Lattice constant a: theory against experiment

Ti2C (Fd-3m). Calculations give 8.636 Å with DFT (PBE), 8.628 Å with r2SCAN meta-GGA and 8.55 Å with DFT (PBEsol). In the lab it is 8.6 Å (ordered carbon vacancies, 33 at.% C).

Ce2Pd2Pb (P4/mbm). Calculations give 7.904 Å with r2SCAN meta-GGA. In the lab it is 7.911 Å (diffraction).

YbCu4In (F-43m). Calculations give 7.154 Å with r2SCAN meta-GGA. Experiment gives 7.158 Å (powder XRD) and 7.157 Å (AuBe5 type, neutron powder diffraction).

LiOsF6 (R-3). Calculations give 5.352 Å with HSE06 hybrid DFT and 5.053 Å with r2SCAN meta-GGA. Experiment gives 5.106 Å (299 K, synchrotron powder XRD).

Heusler LuCu2In (Fm-3m). Calculations give 6.446 Å with DFT (PBEsol), 6.572 Å with DFT (PBE) and 6.492 Å with r2SCAN meta-GGA. In the lab it is 6.509 Å (MnCu2Al type).

corundum-type Mg4Ta2O9. Calculations give 5.104 Å with DFT-LDA, 5.159 Å with DFT (PBEsol), 5.223 Å with BEEF-vdW, 5.151 Å with r2SCAN meta-GGA and 5.207 Å with DFT (PBE). In the lab it is 5.163 Å (single crystal, single-crystal X-ray diffraction), 5.17 Å (Nb2Mn4O9 type), 5.165 Å (diffraction) and 5.161 Å.

6R-TaS2 (R3m). Calculations give 3.382 Å with rVV10, 3.335 Å with rev-vdW-DF2, 3.342 Å with r2SCAN+D3(BJ), 3.315 Å with PBE+D3(BJ) and 3.343 Å with r2SCAN+rVV10. Experiment gives 3.335 Å (hR6, hexagonal cell).

InMnAu2 (Fm-3m). Calculations give 6.516 Å with DFT (PBEsol). Experiment gives 6.644 Å (L21, 298 K).

PdSe (P42/m). Calculations give 6.838 Å with DFT (PBE), 6.79 Å with r2SCAN meta-GGA and 6.715 Å with DFT (PBEsol). Measurements give 6.73 Å (B34), 6.72 Å (tetragonal) and 6.727 Å (B34, PdS type).

MgCdAg2 (Fm-3m). Calculations give 6.585 Å with DFT (PBEsol), 6.715 Å with DFT (PBE) and 6.64 Å with r2SCAN meta-GGA. In the lab it is 6.639 Å (diffraction).

LuTlSe2 (R-3m). Calculations give 4.088 Å with r2SCAN meta-GGA and 4.028 Å with DFT (PBEsol). Experiment gives 4.066 Å (powder XRD).

Gd2CCl (R-3m). Calculations give 3.646 Å with DFT (PBEsol). Experiment gives 3.69 Å.

Be12W (I4/mmm). Calculations give 7.195 Å with r2SCAN meta-GGA. Experiment gives 7.22 Å (ThMn12 type, X-ray diffraction).

cubic CsGeI3 (Pm-3m). Calculations give 6.018 Å with DFT (PBE), 5.928 Å with r2SCAN meta-GGA and 5.836 Å with DFT (PBEsol). In the lab it is 6.05 Å (cubic perovskite, 573 K).

eta-carbide-type Ti4Ni2O. Calculations give 11.18 Å with DFT (PBEsol), 11.28 Å with r2SCAN meta-GGA, 11.07 Å with DFT-LDA, 11.33 Å with DFT (PBE) and 11.28 Å with PBE0. Measurements give 11.3 Å (E9_3) and 11.328 Å (diffraction).

KAg2PS4 (I-42m). Calculations give 6.504 Å with DFT (PBEsol), 6.619 Å with PBE0, 6.423 Å with DFT-LDA, 6.627 Å with r2SCAN meta-GGA and 6.619 Å with HSE06 hybrid DFT. Experiment gives 6.647 Å (diffraction) and 6.598 Å (single crystal, 293 K, single-crystal X-ray diffraction).